We ran PET-OMAD-S (machine-learned potential) on C54 TiSi₂ [Fddd] (-1.2% (001) biaxial strain) and found that its mean atomic volume is 14 Å³/atom. In experiments on unstrained TiSi2 (Fddd), the volume is 14.14 Å³/atom (diffraction).